Cu13CrGe3S16 (P-43n): theory against experiment

Volume. Measurements give 17.80 Å³/atom (293 K, diffraction). Calculations give 17.56 Å³/atom with DFT (r2SCAN).